DFT results

Crystal & Symmetry & Case & measured & Functional & Remark & Result \\
\hline
orthorhombic B$_4$N$_3$As & Pmm2 & - & - & LDA & - & ΔE$_f$ -0.39 eV per atom \\
yavapaiite-type BaMoP$_2$O$_8$ & - & - & - & LDA & doubtful & near-Fermi-level density of states (DOS, window half-width ≈ 0.4 eV) 0.264 states/eV per atom; spin polarization around the Fermi energy 90.22 % \\
orthorhombic ZrTaC$_2$ & Pmm2 & (001) in-plane biaxial strain of -0.75% & - & LAK & - & near-Fermi-level density of states (DOS, window half-width ≈ 0.4 eV) 0.244 states/eV per atom \\
orthorhombic TaWO$_4$ & Cmmm & - & - & PBE & - & near-Fermi-level density of states (DOS, window half-width ≈ 0.2 eV) 0.431 states/eV per atom \\
rhombohedral silver nitrate & R$\bar{3}$c & - & AgNO3 (Pbca): volume = 12.97 Å³/atom (diffraction) & r2SCAN & - & V/N 13.1 Å^3/atom \\
hexagonal WMoS$_2$Se$_2$ & P$\bar{6}$m2 & - & - & PBE & doubtful & electron band mass 0.43 mₑ \\
β-silicon nitride & P6$_3$/m & shear strain of +3% between the [1$\bar{1}$00] and [11$\bar{2}$0] directions & unstrained Si3N4 (c (cubic), Fd-3m): band gap = 4.8 eV & GFN1-xTB (tight binding) & - & theoretical direct band gap 5.154 eV \\
wurtzite gallium phosphide & - & - & GaP (P63mc): band gap = 2.19 eV (nanostructure, film, 10 K, photoluminescence excitation) & vdW-DF-C09 & - & theoretical direct band gap 1.271 eV \\
monoclinic MnZnAl$_4$Te$_8$ & C2 & - & - & MACE-MPA-0 (machine-learned potential) & - & polycrystalline shear modulus in the Voigt-Reuss-Hill approximation 17.99 GPa; E$_{VRH}$ 45.93 GPa \\
trigonal W$_2$Mo & P$\bar{3}$m1 & - & - & PBEsol & - & V/N 15.6 Å^3/atom \\
rhombohedral SrV$_7$O$_{12}$ & R$\bar{3}$ & - & - & PBE+U & - & maximum local spin moment 1.970 Bohr magnetons \\
rhombohedral Pb$_5$SSe$_2$Te$_2$ & R3m & (0001) in-plane biaxial strain of +2.4% & - & PBEsol & - & out-of-plane strain ε$_⊥$ for the (0001) orientation -2.668 % \\
monoclinic AlB$_3$N$_3$P & Cm & - & - & PET-OMat-S (machine-learned potential) & - & ΔE$_f$ -0.64 eV per atom \\
monoclinic InGa$_2$Al$_3$N$_6$ & Cm & uniaxial [001] strain of +1%, laterally clamped & - & r2SCAN & - & theoretical direct band gap 2.383 eV \\
cubic cobalt(II,III) oxide & - & (001) in-plane biaxial strain of -3% & - & PET-OMat-S (machine-learned potential) & - & total energy per atom referenced to zero strain 12.36 meV atom⁻¹; average of the two in-plane principal stresses (tension taken as positive) -6.986 GPa \\
monoclinic MnCoB$_8$ & P2/m & - & - & PW91 & doubtful: it includes the strain energy of another functional's geometry & ΔE$_f$ -0.16 eV per atom \\
orthorhombic KLi$_2$AuO$_2$ & Imm2 & - & - & PBE & - & unit cell dimension a 3.930 angstrom; unit-cell parameter b 4.201 angstrom; unit cell dimension c 11.65 angstrom; crystallographic density D$_x$ 4.869 g cm⁻³; mean nearest-neighbor separation 2.078 angstrom \\
tetragonal ZnCuO$_2$ & P4mm & - & - & LDA & doubtful: it relaxed to a cell whose proportions differ from the given one's by over 8% & ΔE$_f$ -0.97 eV per atom \\
Lu8CoIn3 & P63mc & - & - & PBE & - & magnetic moment 0.00 Bohr magnetons per atom \\
zircon-type lanthanum vanadate & - & (100) in-plane biaxial strain of -1% & - & PBE & - & total energy per atom referenced to zero strain 2.804 meV atom⁻¹; average of the two in-plane principal stresses (tension taken as positive) -2.798 GPa \\
monoclinic Hf$_3$ZrS$_5$Se$_3$ & Cm & (100) in-plane biaxial strain of +0.5% & - & PET-OMat-S+D3(BJ) (machine-learned potential) & - & total energy per atom referenced to zero strain 0.508 meV atom⁻¹; average of the two in-plane principal stresses (tension taken as positive) 0.739 GPa \\
γ′-NbCo$_3$ & - & pressure: 7.5 GPa & - & PET-OMat-S (machine-learned potential) & - & bulk modulus 245 GPa \\
monoclinic Fe$_4$Co$_2$PtNi & C2/m & (001) in-plane biaxial strain of -1% & - & PBE & - & unit cell dimension a 8.835 angstrom; unit-cell parameter b 5.083 angstrom; unit cell dimension c 4.473 angstrom; crystallographic density D$_x$ 10.38 g cm⁻³; mean nearest-neighbor separation 2.519 angstrom; minimum distance from Co to its nearest neighbors 2.519 angstrom \\
monoclinic AlGaHfMoO$_8$ & Cm & (010) in-plane biaxial strain of -1.2% & - & vdW-DF-C09 & doubtful & electron band mass 1.49 mₑ \\